CsTaCl$_{6}$ (caesium hexachlorotantalate) in C2/m, #12 / MACE-MPA-0 (machine-learned potential) / volume 36.4 Å³ per atom
beta-tellurium(VI) oxide / r2SCAN / volume 11.5 Å³ per atom [observed: volume 11.35 Å³/atom (diffraction)]